Calculated properties

* SrAg3Ga (I4mm, no. 107): PET-OMat-S (machine-learned potential) heat of formation -0.3 eV atom⁻¹
* TiWVC3 (P3m1, no. 156), +1% biaxial strain in the (10-10) plane, other dimensions held: GGA-PBEsol electronic density of states near the Fermi level (within about 0.2 eV) 0.480 states/eV per atom, ΔE vs. the undeformed cell 4.644 meV/atom, mean in-plane stress (negative in compression) 7.513 GPa
* Ca2AuGa3 (Cm, no. 8), -2.4% uniaxial strain along [001]: HSE calculated band gap 0.0 eV
* Cu2SnGeO6 (Pmm2): HSE06+D3(BJ) (remark: not the ground state; doubtful: the cell and its end members may not have kept one structure) ΔE_mix vs. Pmma CuGeO3 and Pmma CuSnO3 27.80 meV/atom
* Bi2ScAlO6 (R3, no. 146), +0.75% biaxial strain in the (0001) plane: GGA-PBEsol V/N 12 Å^3/atom
* Ti3TaNi2 (Fmm2): HSE electronic density of states near the Fermi level (within about 0.2 eV) 0.766 states/eV per atom
* AuPbAs (P3m1, no. 156), on the lattice of AuSbAs: HSE wavenumber of the lowest-lying optical phonon at the Brillouin zone centre (negative if imaginary) 82.64 cm^-1
* RuIr2CuAl4 (P4mm, no. 99): r²SCAN V/N 13 Å^3/atom
* Hg3GeO4 (P1): rVV10 (remark: doubtful) calculated band gap 1.6 eV
* Cd2HgSe3 (Cc, no. 9): HSE V/N 29 Å^3/atom
* SnPtS2Se2 (Imm2, no. 44): GGA-PBEsol heat of formation -0.4 eV atom⁻¹
* SiTiN2O (I4mm, no. 107): TASK (remark: doubtful) me* 0.98 m_0
* Mg2Er (Fd-3m, no. 227): rev-vdW-DF2+U electronic density of states near the Fermi level (within about 0.2 eV) 1.812 states/eV per atom, DOS spin polarization near EF -40.01 %, largest local spin magnetic moment μ_spin 2.960 Bohr magnetons [lab value: Mg2Er (P63/mmc): ordered moment 7.6 μB (for Er, 3.7 K, neutron powder diffraction)]
* BaSrSb2As2 (Pm, no. 6): PBEsol+SOC calculated band gap 0.0 eV
* GeSiO4 (P2/c, no. 13): HSE calculated minimum direct energy gap 5.440 eV
* TaNb2C3 (P-62c): r²SCAN (remark: doubtful: the cell and its end members may not have kept one structure) ΔE_mix vs. P-62m TaC and P-62m NbC -16.36 meV/atom
* YGaP2 (P-4m2, no. 115): PET-MAD-S 1.6 (machine-learned potential) (remark: doubtful: the cell is unstable against strain in DFT) elastic stiffness constant C11 105.9 GPa, elastic stiffness constant C12 28.30 GPa, elastic stiffness constant C13 54.86 GPa, elastic stiffness constant C33 112.8 GPa, elastic stiffness constant C44 -20.87 GPa
* MoRh2Zn (I4/mmm, no. 139), on the lattice of TaRh2Zn: r²SCAN electronic density of states near the Fermi level (within about 0.2 eV) 0.891 states/eV per atom, mean carrier speed at the Fermi energy 2.891 10⁵ m/s, intraband plasma frequency ωp (isotropic average) 4.101 eV, in-plane Drude plasma frequency 3.547 eV, intraband plasma frequency ωp (E ∥ c) 5.028 eV, bulk resistivity × MFP, directional mean 10.54 10⁻¹⁶ Ω m²
* Cs2BaCaZnSe4 (Cm, no. 8), +1% biaxial strain in the (010) plane: r²SCAN longest Ca–X distance (X = first-shell neighbor) 2.797 Å, εzz (z normal to the (010) plane) -0.591 %
* AgIrS2 (R-3m, no. 166): r²SCAN me* 0.32 m_0
* Sc3GaO (Pm-3m): HSE electronic density of states near the Fermi level (within about 0.2 eV) 0.448 states/eV per atom
* Pd3In (Pm-3m, no. 221), -1% uniaxial strain along [001]: PET-OMAD-S (machine-learned potential) (remark: without LO-TO splitting) top zone-centre optical mode 203 cm^-1
* MgTiCu2Ga2 (P-3m1), on the lattice of MgScCu2Ga2: r²SCAN calculated band gap 0.0 eV
* MgZn2O3 (I4/mmm, no. 139), +0.8% biaxial strain in the (001) plane: GGA-PBEsol ΔE vs. the undeformed cell 0.884 meV/atom, mean in-plane stress (negative in compression) 1.971 GPa
* InGa7Sb8 (R3m): r²SCAN wavenumber of the lowest-lying optical phonon at the Brillouin zone centre (negative if imaginary) 23.41 cm^-1, Tr(κL)/3 at 300 K 17.03 W/(m·K), phonon thermal conductivity perpendicular to the c-axis at 300 K 19.18 W/(m·K), lattice thermal conductivity κL along c at 300 K 12.73 W/(m·K), κl,avg (300 K, no isotope scattering) 17.31 W/(m·K) [lab value: Ga0.875In0.125Sb (alloy, F-43m): thermal conductivity 0.08 W/(cm K), or 8 W/(m K) (polycrystal, 300 K)]
* Ba2CuZnAl2 (P-6m2, no. 187): rSCAN electronic density of states near the Fermi level (within about 0.2 eV) 0.919 states/eV per atom
* Rb2CsTeH (P4/mmm): PET-OMat-S (machine-learned potential) G_VRH 8.80 GPa, VRH-averaged elastic modulus E 21.24 GPa, elastic stiffness constant C11 25.87 GPa, elastic stiffness constant C12 7.76 GPa, elastic stiffness constant C13 2.62 GPa, elastic stiffness constant C33 30.66 GPa
* B33 NiTi (Cmcm), -1.5% biaxial strain in the (001) plane, other dimensions held: WC electronic density of states near the Fermi level (within about 0.2 eV) 0.670 states/eV per atom, mean carrier speed at the Fermi energy 2.150 10⁵ m/s
* MoSSe (Cm, no. 8), +2.25% biaxial strain in the (100) plane: GFN1-xTB (tight binding) (remark: doubtful: it relaxed to a cell whose proportions differ from the given one's by over 8%) calculated band gap 0.8 eV [lab value: MoSSe (P3m1): band gap 1.96 eV (film, 1 layer, 13 K, scanning tunnelling spectroscopy)]
* SrCuIn2Ge (I4mm, no. 107): MS2 (remark: doubtful: it includes the strain energy of another functional's geometry) heat of formation -0.4 eV atom⁻¹
* KGaSe2 (C2/c, no. 15), +2.4% biaxial strain in the (001) plane: r²SCAN (remark: without LO-TO splitting) top zone-centre optical mode 285 cm^-1
* ZnHg2Cu3 (P-3m1): PET-OMat-S (machine-learned potential) wavenumber of the lowest-lying optical phonon at the Brillouin zone centre (negative if imaginary) 46.47 cm^-1